r2SCAN+D3(BJ) predicts that a 2D form of BiSb5Se2Te7 (#8) (2 monolayers) (remark: doubtful) has an IP of 5.12 eV.
HSE06@PBE predicts that a 2D form of 3R-MoSe2 (4 monolayers) has a computed bandgap of 1.43 eV. Experiment gives MoSe2 (3-layer polytype, R3m) an optical gap of 1.4 eV (nanostructure, 2 layers, 4 K, photoluminescence).
PBE gives a neutral missing tellurium atom (site 6 of 6) in MgMnTe2 (#156) (36 atoms/cell) a net spin magnetization integrated over the cell of 45 μ_B and a largest atomic spin magnetic moment of 4.307 μ_B.
r2SCAN gives the (001) surface of rutile ZnF2 (P42/mnm) (4.7 Å film) an IP of 7.99 eV.
SevenNet-l3i5 (machine-learned potential) predicts that a neutral missing nitrogen atom (next to 6 In) in NbIn3N4 (#221) (32-atom host supercell, chemical potentials taken from the elemental phases) has a formation energy E_f of -0.89 eV.
PET-OMat-S+D3(BJ) (machine-learned potential) predicts that a neutral missing scandium atom (site 1 of 3) in Sc5In2N7 (#12) (28-atom host supercell, chemical potentials taken from the elemental phases) has a formation energy E_f of 9.51 eV.
MACE-MPA-0 (machine-learned potential) predicts that a neutral missing aluminum atom (site 3 of 3) in ordered Ga0.5Al1.5O3 (#146) (40-atom host supercell, chemical potentials taken from the elemental phases) has a formation energy E_f of 11.81 eV.
HSE06 gives the (10-11) surface of SnSe2 (P6222) (10.1 Å film) (remark: doubtful: the cells may differ in a second way, such as a distortion that only some of them made, so their differences needn't come from the stated change) a computed minimum direct energy gap of 1.204 eV. In experiments on bulk SnSe2 (P-3m1), the smallest direct gap is 1.62 eV (optical measurement).
SCAN gives ZrPtSSe3 (#156) an average DOS within approximately ±0.4 eV of the Fermi level of 0.099 states/eV per atom.
Stillinger-Weber (force field) gives wurtzite ZnS (P63mc) a mean atomic volume of 19.7 Å^3/atom. In experiments on ZnS (P63mc), the volume is 19.81 Å³/atom (diffraction).
PBEsol gives a (110)-oriented surface of InLiO (#123) (thickness t = 8.6 Å) a workfunction of 4.02 eV.
PBE+D3(BJ) gives WSTe (#160) a cell parameter a of 3.325 Å, a c-axis lattice parameter of 19.13 Å, a density ρ of 9.344 g cm⁻³, a ⟨d_NN⟩ of 2.523 Å and an average interlayer spacing of 6.377 Å.
PBE gives a (001)-oriented surface of α-NaHg (thickness t = 10.7 Å) a surface energy of 0.24 J m⁻².
BLYP gives CaLa5 (#12) an average DOS within approximately ±0.2 eV of the Fermi level of 1.713 states/eV per atom.
PBEsol predicts that a (100)-oriented surface of ordered W0.5Mo0.5Si2 (#12) (thickness t = 15.6 Å) has a workfunction of 4.51 eV.
PBE predicts that a sheet of W2MoS6 (Cm) (1 layer) has a computed bandgap of 1.85 eV.